First-principles data

crystal	space group	system	functional	remark	result	measured
BaSrZr2O6	Pmm2	-	rigid-ion Morse (force field)	doubtful	volume 15 Å³ per atom	-
MnC₂O₆	P2₁/c	FM ordering	PBE+D3(BJ)	-	magnetic moment 0.3 μB per atom	-
wurtzite CuCl	-	uniaxial ε_[11̄00] = +1.6%, ε⊥ = 0	PET-OMAD-S+D3(BJ) (machine-learned potential)	-	energy relative to the unstrained cell 0.947 meV/atom; uniaxial stress, positive in tension 1.127 GPa	-
WPCl	P6̄m2	-	DFT (LDA)	-	density of states within about 0.2 eV of the Fermi level 0.665 states/eV per atom; shear modulus (Hill average) 42.63 GPa; Young's modulus (Hill average) 107.7 GPa; elastic constant C11 185.9 GPa; elastic constant C12 69.27 GPa; elastic constant C13 44.08 GPa	-
tetragonal PbTiO₃	P4mm	-	DFT (LDA)	-	volume 12 Å³ per atom	volume = 12.62 Å³/atom (298 K, diffraction)
Au₄AgIn₂Sn	Pmm2	under uniaxial strain of -1.5% in the [100] direction	DFT-r2SCAN	-	volume 21 Å³ per atom	-
Hf₃NbS₈	I4̄2m	-	SevenNet-l3i5 (machine-learned potential)	-	formation energy -1.2 eV per atom	-
Sr3ZrIrO7	I4mm	-	DFT-HSE06	-	calculated band gap 0.0 eV	-
cubic CsSnCl₃	Pm3̄m	-	optB88-vdW	-	hole mass (harmonic mean over directions) 0.107 m_e	-
BiInO3	Pnma	+3% biaxial strain in the (001) plane	DFT-PBE	-	longest distance from Bi to its first shell of neighbours 2.288 Å; strain normal to the (001) plane -2.684 %	-
Pb₃C₂Ge	P6₃mc	-	DFT (LDA)	doubtful: it includes the strain energy of another functional's geometry	formation energy 1.2 eV per atom	-
Pt₃Au	Cmmm	-	PET-OMAD-S (machine-learned potential)	-	formation energy 0.0 eV per atom	-
Mn₃SeO₆	R3	with the lattice vectors of Mn₃TeO₆	DFT-PBE	-	largest spin moment on one atom 4.754 μB	-
VSn2S6	P-3m1	-1.5% uniaxial strain along [0001]	rev-vdW-DF2	-	density of states within about 0.2 eV of the Fermi level 0.340 states/eV per atom; spin polarisation near the Fermi level 82.71 %; largest spin moment on one atom 1.169 μB; energy relative to the unstrained cell 0.683 meV/atom; uniaxial stress, positive in tension -0.462 GPa	-
BaSrTi₂O₆	Amm2	-	DFT-r2SCAN	-	calculated smallest direct gap 2.733 eV	BaSrTi2O6 (alloy, Pm-3m): smallest direct gap = 3.96 eV (film, optical transmittance)
NaSrIn₃P₄	P4̄3m	-	MACE-MPA-0 (machine-learned potential)	-	volume 28 Å³ per atom	-
InLiO	P4/mmm	ε_biax = -1.5% in the (001) plane	DFT (LDA)	-	volume 12 Å³ per atom	-
Cu2OF2	C2/m	on the lattice of Sn2OF2	rev-vdW-DF2	-	magnetic moment 0.4 μB per atom	-
Ge₂SiN₄	P2₁/m	ε_biax = -1.6% in the (010) plane	PBE0@PBE	-	calculated smallest direct gap 5.139 eV	-
Ta2WMoP4	Pmm2	+1% uniaxial strain along [100], other dimensions held	SCAN	-	density of states within about 0.2 eV of the Fermi level 0.434 states/eV per atom	-
HfZr₂TiO₈	Pm	under uniaxial strain of +1% in the [001] direction	DFT-PBEsol	-	electron effective mass 1.18 electron masses	-
cubic perovskite CaTiO₃	-	-	GLLB-SC	-	electron effective mass 0.72 electron masses	-
Eu₂MgO₃	Immm	ε_biax = -1.6% in the (010) plane	DFT-PBEsol	-	magnetic moment 2.3 μB per atom	-
LuYAl2O6	P4/mmm	-	DFT-PBEsol	-	volume 10 Å³ per atom	-
InAlNSb	Cm	+2% biaxial strain in the (010) plane	DFT (LDA)	doubtful: the k-mesh, or the interpolation on it, may be too coarse	energy relative to the unstrained cell 3.384 meV/atom; mean in-plane stress, positive in tension 1.373 GPa	-
ordered Ge₀.₅Si₀.₅O₂	C2/m	-	DFT-PBEsol	-	volume 9 Å³ per atom	-
InAlPAs	Pmm2	+3% biaxial strain in the (001) plane	PBE0@PBE	-	calculated band gap 2.1 eV	-
Pd5AlI2	-	sheet, -1.5% uniaxial strain in its plane, at right angles to a shortest lattice vector	DFT-PBE	-	work function 4.3 eV	-
ordered Sn₀.₂₅Si₀.₇₅O₂	R3m	under 7.5 GPa pressure	DFT (LDA)	-	change in volume -5.253 %	-
ordered Sn₀.₅Ge₀.₅S₂	-	freestanding sheet, with the lattice vectors of SnGeSe₄	HSE06+D3(BJ)	-	electron affinity 5.7 eV	-
AgInSTe	I2₁2₁2₁	uniaxial ε_[010] = -2.25%, ε⊥ = 0	PET-MAD-S 1.6 (machine-learned potential)	-	energy relative to the unstrained cell 2.877 meV/atom; uniaxial stress, positive in tension -1.439 GPa	-
rutile TiO₂	P4₂/mnm	under uniaxial strain of +1% in the [001] direction	GFN1-xTB (tight binding)	-	energy relative to the unstrained cell 0.713 meV/atom; uniaxial stress, positive in tension 2.410 GPa	-